Q: What does r2SCAN meta-GGA give for monoclinic TaPO₅ (#15) ((100) biaxial strain, ε_∥ = -3.6%, ε_⊥ = 0)?
A: The calculated smallest direct gap is 4.284 eV.

Task: estimate the PBE0 result for tetragonal PbGeSi₄N₈ (#82).
Answer: calculated smallest direct gap 3.993 eV

Q: What does PBE0 give for GaAs?
A: The calculated smallest direct gap is 1.453 eV.
Experiment gives it a band gap of 1.43 eV (sphalerite, at Γ).

Q: What does PBE+D4 give for orthorhombic AlB₃N₄ (#44)?
A: The calculated smallest direct gap is 3.051 eV.

Q: What does HSE06 hybrid DFT give for trigonal GeSi₂ (#156) (-1.6% isotropic strain within the (112̄0) plane)?
A: The calculated smallest direct gap is 1.808 eV.

Task: estimate the HSE06 hybrid DFT result for w-BAs.
Answer: calculated smallest direct gap 2.919 eV
When BAs (F-43m) is measured, the smallest direct gap is 4.12 eV (298 K, ellipsometry).

Task: estimate the HSE06@PBE result for tetragonal Li₂SrTa₂O₇ (#139).
Answer: calculated smallest direct gap 4.477 eV
Measurements on Li2SrTa2O7 (Cmcm) find an optical gap of 3.9 eV (roughly, at an unstated temperature, by diffuse reflectance, on a powder).

Q: What does HSE06 hybrid DFT give for rhombohedral GaSc₃O₆ (#148) (at 3 GPa)?
A: The calculated smallest direct gap is 6.279 eV.

Task: estimate the HSE06@PBE result for Zn2SeTe (Pm) (-0.75% biaxial strain in the (001) plane).
Answer: calculated smallest direct gap 1.885 eV
Experimentally, unstrained ZnSe0.5Te0.5 (alloy, F-43m) has a band gap of 2.3 eV.

Task: estimate the HSE06 hybrid DFT result for wurtzite BP.
Answer: calculated smallest direct gap 3.671 eV
Measurements on BP (F-43m) find a smallest direct gap of 4.25 eV (film, photo- and electroreflectance).

Q: What does DFT (PBE) give for monoclinic ordered Sn₀.₂₅Ge₀.₂₅Si₀.₅O₂ (#6) (+2% isotropic strain within the (001) plane)?
A: The calculated smallest direct gap is 1.935 eV.

Q: What does HSE06 hybrid DFT give for low quartz (SiO₂) (uniaxial strain ε = +3% along [11̄00])?
A: The calculated smallest direct gap is 7.785 eV.
In experiments on unstrained SiO2 (P42/mnm), the optical gap is 8.75 eV (single crystal, 290 K, optical absorption threshold).

Task: estimate the PBE0@PBE result for Al3AsSb2 (P3m1) (-2% biaxial strain in the (10-10) plane).
Answer: calculated smallest direct gap 1.636 eV

Q: What does HSEsol give for a sheet of ordered Sn₀.₅Ge₀.₅S?
A: The calculated smallest direct gap is 2.479 eV.

Q: What does HSE06@PBE give for trigonal SiC (#156)?
A: The calculated smallest direct gap is 3.933 eV.
As measured, SiC (cubic, F-43m) has a smallest direct gap of 6.0 eV (300 K).

Task: estimate the SCAN result for a sheet of ordered GaSbS₁.₅Te₁.₅.
Answer: calculated smallest direct gap 0.725 eV

Q: What does GW (G0W0 from PBE) give for hexagonal BN (uniaxial strain ε = +1.5% along [11̄00])?
A: The calculated smallest direct gap is 5.033 eV.
As measured, BN (hexagonal (h-BN), P63/mmc) has a smallest direct gap of 6.45 eV (film, doped, 300 K, photocurrent excitation spectroscopy).

Task: estimate the DFT (PBEsol) result for Ca6SnO8 (Fm-3m).
Answer: calculated smallest direct gap 3.250 eV

Task: estimate the HSE06 hybrid DFT result for trigonal ordered Ga₀.₅Al₀.₅As (#156).
Answer: calculated smallest direct gap 1.841 eV

Task: estimate the PBE0 result for cubic Ba₂AgSb (#225).
Answer: calculated smallest direct gap 1.454 eV

Q: What does HSE06 hybrid DFT give for tetragonal BaTiO₃ (#99) ((110) biaxial strain, ε_∥ = +2.4%, ε_⊥ = 0)?
A: The calculated smallest direct gap is 3.733 eV.
In the lab, unstrained BaTiO3 (P4mm) shows a smallest direct gap of 3.05 eV (298 K, optical absorption).

Q: What does SCAN give for NaZnHBr2 (Pmmm) (at 5 GPa)?
A: The calculated smallest direct gap is 2.826 eV.

Task: estimate the r2SCAN meta-GGA result for trigonal GaBP₂ (#156).
Answer: calculated smallest direct gap 0.764 eV

Task: estimate the DFT (PBEsol) result for monoclinic BaMgF₂I₂ (#8).
Answer: calculated smallest direct gap 2.528 eV

Q: What does DFT-LDA give for rhombohedral ordered NaTa₀.₅Nb₀.₅O₃ (#146) (+2% isotropic strain within the (0001) plane)?
A: The calculated smallest direct gap is 4.020 eV.

Task: estimate the PBE0@PBE result for monoclinic LaAgSTe (#14).
Answer: calculated smallest direct gap 2.127 eV

Task: estimate the HSE06 hybrid DFT result for rhombohedral Pb₆SnS₇ (#148) (uniaxial strain ε = -2% along [112̄0]).
Answer: calculated smallest direct gap 0.504 eV

Q: What does PBEsol0 give for monoclinic GaTaCl₈ (#3)?
A: The calculated smallest direct gap is 4.692 eV.

Task: estimate the GW (G0W0 from LDA) result for trigonal InGaAlP₃ (#156).
Answer: calculated smallest direct gap 1.861 eV

Q: What does DFT (PBE) give for rhombohedral ordered LiTa₀.₅Nb₀.₅O₃ (#146) (at 4 GPa)?
A: The calculated smallest direct gap is 3.543 eV.

Task: estimate the HSE06 hybrid DFT result for rhombohedral ScIn₂GaO₆ (#146).
Answer: calculated smallest direct gap 3.884 eV

Q: What does r2SCAN meta-GGA give for In2GaAs3 (I-4m2)?
A: The calculated smallest direct gap is 0.192 eV.